Simulation summary

MgInBr3 (space group Cmcm); r2SCAN+rVV10 with independent particles and HSE06's gap, where absorption reaches 1 per μm (remark: by direct transitions alone, 0.50 eV above the indirect gap); threshold energy hν for an absorption coefficient of 1 per micron: 3.84 eV
C$_2$CaNa$_2$O$_6$ (space group P1, triclinic); r²SCAN; enthalpy of formation: -2.12 eV per atom
CuPt-ordered AsGa$_2$P; HSE; calculated bandgap energy: 1.86 eV [measured: AsGa2P (alloy, F-43m): band gap = 2.0 eV (300 K)]
SrSb4 (space group Im-3m); r2SCAN+rVV10; smallest principal value of ħω_p: 6.79 eV; solar absorptivity of a planar surface: 11 %; negative of the ratio of the real to the imaginary part of the permittivity at 532 nm: 3.15; power reflection coefficient at 532 nm: 86 %; T$_{vis}$ (daylight, 10 nm thick film): 41 %; reflectance contrast between polarisations at 532 nm: 0 points
Sn3S2Br2 (space group C2/m); r2SCAN+rVV10; enthalpy of formation: -0.61 eV per atom
BaMg$_3$S$_4$ (space group Pm, monoclinic); DD-RSH-CAM with spin-orbit coupling; calculated difference between the lowest direct and fundamental band gaps (E$_{dir}$ − E$_g$) in DD-RSH-CAM: 0.55 eV
TlNiO3 (space group R3); r2SCAN+U; maximum atomic magnetic moment μ$_{max}$: 1.53 Bohr magnetons; μ_0M_s: 0.21 T; min(E$_{non}$-FM) − E$_{FM}$: 21 meV per magnetic atom
delta-yttrium(II) hydride (space group Fm$\bar{3}$m, cubic); GGA-PBEsol; phonon contribution to the resistivity at T = 300 K along the best-conducting axis: 12.83 μΩ cm; ρ$_{max}$/ρ$_{min}$ over crystal directions: 1.00; ρ$_{ph}$(77 K) from Ziman's resistivity formula: 1.65 μΩ cm; temperature coefficient of the phonon-limited resistivity at 300 K: 0.42 % per K; electron momentum relaxation time at 300 K (Drude model): 17.7 fs; PBEsol plasma energy: 4.64 eV [measured: YH2 (Fm-3m): plasma energy = 4.45 eV (film, ellipsometry)]
KLiTe (space group P4/nmm); r2SCAN+rVV10; V/N: 29.5 Å3/atom [measured: volume = 30.12 Å³/atom (diffraction)]
K$_2$Pb$_2$S$_3$ (space group I2$_1$3, cubic); r²SCAN; ρ$_{calc}$: 4.36 g/cm^3; energy relative to competing phases: -4 meV per atom
NbOBr2 (space group P-1); HSE; calculated bandgap energy: 1.76 eV
Mg$_2$Y (space group Fd$\bar{3}$m, cubic); GGA-PBEsol; logarithmically averaged phonon energy ħω_log: 11.9 meV; clean-limit London penetration depth: 68 nm; ξ$_0$ (clean limit): 356 nm; λ⟨ω²⟩: 112 meV²
AgCdLuSe$_3$ (space group P3m1, trigonal); GGA-PBEsol; ρ$_{calc}$: 7.74 g/cm^3
Al$_2$As$_2$Ca (space group P6$_3$/mmc, hexagonal); G0W0 from r2SCAN; G0W0-corrected r2SCAN minimum direct band gap: 2.11 eV; r2SCAN-based G0W0 direct–fundamental gap difference: 0.94 eV
Bi$_3$ClO$_4$ (space group P4/mmm, tetragonal); r2SCAN+rVV10; calculated bandgap energy: 1.21 eV [measured: Bi3ClO4 (phase not stated): band gap = 2.8 eV]
TaNb2Te2 (space group I4/mmm); r2SCAN+rVV10; enthalpy of formation: -0.39 eV per atom
Ba$_3$Nb$_6$O$_{26}$Si$_4$ (space group P$\bar{6}$2m, hexagonal); r²SCAN; V/N: 14.0 Å3/atom [measured: volume = 14.04 Å³/atom (diffraction)]
AgIMnO$_6$ (space group P312, trigonal); r2SCAN+U, averaged at 300 K; ⟨m$_h$*⟩: 1.41 mₑ
CsRb(BH4)2 (space group R-3m); r²SCAN; net spin moment: 0.00 μB per atom
α-GeTe (space group R3m); r2SCAN+D4, averaged at 300 K; ⟨m$_h$*⟩: 0.21 mₑ [measured: hole mass = 0.3 m_e (2e+20 carriers per cm³, density-of-states)]
Ag$_2$Nb$_4$O$_{11}$ (space group Cmm2, orthorhombic); r²SCAN; V/N: 13.2 Å3/atom [measured: Ag2Nb4O11 (Cc): volume = 12.12 Å³/atom (diffraction)]
Li2ZnAl2O5 (space group P21); GGA-PBEsol; enthalpy of formation: -2.47 eV per atom
AgIP$_8$ (space group Pc, monoclinic); r²SCAN; ρ$_{calc}$: 3.00 g/cm^3; energy relative to competing phases: 37 meV per atom; cohesive energy per atom: 3.15 eV per atom
Cl$_4$K$_2$Mg (space group P2$_1$, monoclinic); r²SCAN (remark: without LO-TO splitting); highest phonon wavenumber at q = 0 (without LO–TO splitting): 392 1/cm
lithium hexafluoroferrate(III) (space group R3, rhombohedral); HSE; maximum atomic magnetic moment μ$_{max}$: 4.10 Bohr magnetons; μ_0M_s: 0.00 T; min(E$_{non}$-FM) − E$_{FM}$: 0.0 meV per magnetic atom
F$_4$S$_3$Sb$_2$Si (space group C2, monoclinic); HSE; calculated bandgap energy: 2.86 eV
Ba$_2$BiNbO$_6$ (space group Fm$\bar{3}$m, cubic); r²SCAN; electron density-of-states effective mass: 6.08 mₑ; lightest principal electron mass: 2.37 mₑ; m*$_e$ along the heaviest axis: 2.37 mₑ; energy of the next band above the CBM at the same k-point, relative to the CBM: 0.17 eV; density of states effective mass of holes m$_{dh}$: 0.95 mₑ; m$_h$* along the lightest direction: 0.37 mₑ
Y2TiSb3 (space group R-3m); GGA-PBE; ρ$_{calc}$: 5.98 g/cm^3; energy relative to competing phases: 77 meV per atom; cohesive energy per atom: 4.50 eV per atom; DOS at the Fermi level: 0.63 per eV per atom
BF$_3$O$_3$Sn$_3$ (space group R3, rhombohedral); HSE; calculated bandgap energy: 3.30 eV
Ca$_2$H$_4$La$_3$N$_3$ (space group R$\bar{3}$m, rhombohedral); r²SCAN; V/N: 16.0 Å3/atom
thallium(I) molybdate (space group Fd$\bar{3}$m, cubic); r²SCAN; enthalpy of formation: -1.64 eV per atom
Bi2PoTe2 (space group R-3m); rev-vdW-DF2; V/N: 35.6 Å3/atom